[GW (G0W0 from PBE)] ordered Ga₀.₇₅Al₀.₂₅As (space group P4̄m2), +2% biaxial strain parallel to (001): calculated smallest direct gap = 1.124 eV; vs measured: Ga0.75Al0.25As (alloy, F-43m): band gap 1.81 eV (film, 300 K, direct, reflectivity)
[PBEsol0] C1 O8 Si2 Sn1 (space group C2), -0.75% biaxial strain parallel to (001): calculated smallest direct gap = 5.435 eV
[WC] Bi1 Ge1 Sb1 Te4, two-dimensional crystal: calculated smallest direct gap = 0.598 eV
[RPBE] ordered W₀.₅Mo₀.₅Se₂, two-dimensional crystal: calculated smallest direct gap = 1.557 eV
[HSE06@PBE] Ge1 In2 O7 Si1 (space group Cm), +1.6% biaxial strain parallel to (100): calculated smallest direct gap = 4.167 eV
[r2SCAN+D3(BJ)] SnO2 (space group P63mc): calculated smallest direct gap = 2.416 eV; vs measured: SnO2 (P42/mnm): band gap 3.6 eV (n-type)
[DFT-PBEsol] MgGeN₂ (magnesium germanium nitride) (space group P3m1), at 6 GPa: calculated smallest direct gap = 0.386 eV; vs measured: MgGeN2 (Pna21): band gap 4.28 eV (film, optical transmittance)
[PBE0@PBE] Al1 Ga2 N3 (space group Imm2), +1.5% biaxial (001) strain at constant perpendicular cell length: calculated smallest direct gap = 4.186 eV; vs measured: Al1 Ga2 N3 (alloy, P63mc): band gap 4.09 eV (film, photoluminescence peak)
[GW (G0W0 from PBE)] Al2TeSe (space group P3m1): calculated smallest direct gap = 2.330 eV
[DFT (r2SCAN)] rock-salt SrSe (space group Fm-3m), at 1 GPa: calculated smallest direct gap = 3.197 eV; vs measured: SrSe (NaCl structure, Fm-3m) at ambient pressure: smallest direct gap 4.47 eV (2 K, at X)
[HSE06@PBE] BiSbSeTe2 (space group R3m), at 1.5 GPa (remark: doubtful: the gap is so narrow that the bands may be crossed or inverted): calculated smallest direct gap = 0.030 eV
[revPBE] CdAl2Se4 (space group Fd-3m): calculated smallest direct gap = 1.395 eV; vs measured: CdAl2Se4 (I-4): band gap 3.07 eV (single crystal, 85 K, transmittance and reflectance)
[r2SCAN0] PbCd5S3Se3 (space group Cm): calculated smallest direct gap = 3.079 eV
[PBE+D2] alpha-silicon nitride (space group P31c), -1% biaxial strain parallel to (0001): calculated smallest direct gap = 4.907 eV; vs measured: unstrained Si3N4 (P31c): optical gap 5.6 eV (powder, diffuse reflectance edge)
[HSE06@PBE] Ba2 Ga1 Te5 Y1 (space group Cmc2₁), -3.6% uniaxial deformation along [001], cell otherwise fixed: calculated smallest direct gap = 0.853 eV; vs measured: unstrained Ba2 Ga1 Te5 Y1 (Cmc21): band gap 1.08 eV (powder, diffuse reflectance)
[DFT-PBEsol] ZrNF (zirconium nitride fluoride) (space group F4̄3m), uniaxially strained by -1% along [001]: calculated smallest direct gap = 3.632 eV